First-principles data

## Br1 Rb1 (space group Fm-3m, cubic), on the lattice of RbI
HSE06+D4 results
theoretical band-gap energy: 4.87 eV
lab value: unstrained Br1 Rb1 (rocksalt, Fm-3m): band gap = 7.4 eV

## Co1 Mn1 O1 S1 (space group Cm, monoclinic), +2% uniaxial strain along [010]
DFT-PBE results
theoretical band-gap energy: 0.00 eV

## ordered Sn<sub>0.5</sub>Si<sub>0.5</sub>O<sub>2</sub> (space group P-42<sub>1</sub>m, tetragonal), -0.75% biaxial strain in the (001) plane
DFT-PBE results
harmonic mean of the directional hole effective masses: 1.551 m_0
strain energy per atom: 1.398 meV per atom
average in-plane stress (tensile positive): -2.566 GPa

## CaSO4 (space group F-43m)
PBEsol+U results
mean atomic volume: 25.2 Å³ per atom
lab value: CaSO4 (Cmcm): volume = 12.76 Å³/atom (diffraction)

## Bi2 Sb1 (space group C2/m, monoclinic), +2% uniaxial strain along [001]
MACE-MPA-0 (machine-learned potential) results
mean atomic volume: 35.5 Å³ per atom

## Cr2 O14 Sr5 V3 (space group P1, triclinic)
DFT (r2SCAN) results
maximum site-projected spin moment: 2.880 μB

## O3 Sb1 Sc1 (space group R-3, rhombohedral)
DFT-PBEsol results
effective mass of electrons: 0.74 m_0

## O2 Sn1 Zn1 (space group P4mm, tetragonal)
MACE-MPA-0+D3(BJ) (machine-learned potential) results
mean atomic volume: 16.5 Å³ per atom